r²SCAN gives ThCr2Si2-type BaCo₂As₂ (I4/mmm) a shear modulus of 43 GPa and a Young's modulus of 106 GPa.
r²SCAN predicts that ZnAl2S4 (Fd-3m) has a net magnetic moment of 0.0 μB/atom.
r²SCAN+rVV10 gives LiLa3Se4 (Cmmm) a width of the clear window above the lowest plasmon of 0.00 eV, a width of the hyperbolic range of photon energy of 0.00 eV, a chroma C* of 4, a lightness L* of 45, a redness a* of -3 and a yellowness b* of 2.
Meep, on r²SCAN predicts that BiSc₅Se₄ (Immm) has a wire-grid extinction ratio at 365 nm of 15.0 dB and a wire-grid transmittance at 365 nm of 68 %.
r²SCANh gives spinel CdRh₂O₄ a volume of 12 Å³/atom.
r²SCAN+rVV10, without spin-orbit coupling, over all directions gives Cs2AgSbBr6 double perovskite (Fm-3m) a mean electron effective mass of 0.28 m_e.
r²SCAN predicts that Ba₃Y₄O₉ (R3) has a volume of 17 Å³/atom.
HSE gives Zn₃BeO₄ (I4̄2m) a calculated band gap of 3.4 eV.
time-dependent r²SCAN gives ZrNb3C4 (R-3m) a main peak of electron energy loss by TDDFT of 23.5 eV.
r²SCAN predicts that Ba₂Ag₃Hg₂ (Cmcm) has a formation energy of -0.4 eV/atom.
OFR2 predicts that Pd₇Cu (Fm3̄m) has a volume of 14 Å³/atom.
r²SCAN predicts that KMgBi (P4/nmm) has a change of the gap with temperature near 300 K at a fixed lattice, with r2SCAN's phonons of -0.269 meV/K.
Experiment gives CaV2O6 (C2/m) a highest zone-centre phonon of 958 cm⁻¹ (powder, Raman spectroscopy). r²SCAN+U predicts that calcium metavanadate (CaV₂O₆) (C2/m) (remark: without LO-TO splitting) has a highest zone-center phonon frequency of 1001 cm-1.
r²SCAN predicts that spinel ZnSc₂Se₄ has a lattice thermal conductivity in its best direction at 300 K by the Boltzmann equation in r2SCAN of 6.62 W/(m K).
r²SCAN+rVV10 predicts that Ag₂Cl₃ (R3̄c) has a spin polarisation of the current, negative for the minority spin of -94 %, a root-mean-square Fermi velocity of 2.18 10⁵ m/s, a lowest plasma frequency of any direction of 1.79 eV, a resistivity times mean free path of 35.0 10⁻¹⁶ Ω m², a resistivity times mean free path, along the best axis of 32.1 10⁻¹⁶ Ω m² and a resistivity times mean free path, along the worst axis of 36.6 10⁻¹⁶ Ω m².
r²SCAN predicts that SrAu2O4 (I41/a) has a lattice thermal conductivity along a at 300 K by the Boltzmann equation in r2SCAN of 13.68 W/(m K), a lattice thermal conductivity along b at 300 K by the Boltzmann equation in r2SCAN of 13.68 W/(m K), a lattice thermal conductivity along c at 300 K by the Boltzmann equation in r2SCAN of 16.84 W/(m K), a free path beyond which half of the heat is carried at 300 K by the Boltzmann equation in r2SCAN of 82.2 nm, a mean lattice thermal conductivity with one isotope of each element at 300 K by the Boltzmann equation in r2SCAN of 14.76 W/(m K) and a share of the heat-carrying phonons' scattering that is by four-phonon collisions at 300 K by the Boltzmann equation in r2SCAN of 4.9 %.